Mo4SiB2 [Cmmm] by r2SCAN => average volume per atom 12.1 Å³ per atom
spinel CdAl2O4 by HSE06 => computed electronic band gap 4.48 eV
CaIrSn2 [Cmcm] by rev-vdW-DF2 => magnetic moment 0.00 μB per atom
Nb2Mo4C5(10-1) slab [C2/m] by r2SCAN => specific surface energy 1.70 J/m^2
NaNdS2 [R-3m] by r2SCAN => average volume per atom 24.5 Å³ per atom
KInO2 [Pna21] by HSE06 => computed min. direct gap 3.36 eV, computed band gap with SOC 3.35 eV, theoretical density 4.08 g/cm³, energy relative to the most stable decomposition products 59 meV atom⁻¹
CuAl(111) slab [Pmma] by r2SCAN => vacuum work function 4.50 eV
ZnSiTeO6 [P312] by r2SCAN => optical dielectric constant calculated with r2SCAN 3.70
Pd3Pb3Bi4 [Cmcm], (021) surface by r2SCAN+rVV10 (remark: perhaps lowered by a distortion) => specific surface energy 0.73 J/m^2
Li4NH [I41/a] by HSE06 => average volume per atom 9.5 Å³ per atom [experimental value: volume = 9.79 Å³/atom (293 K, diffraction)]
NaFe10Co12Bi2 [P4/mmm] by r2SCAN (remark: the magnetic order is undecided) => magnetic moment 1.99 μB per atom
CsDyS2 [P6_3/mmc] by the study of doping limits (r2SCAN+rVV10, against HSE06's band edges) => p-type Fermi level limit above Ev -0.25 eV, n-type doping limit below the conduction band minimum -0.97 eV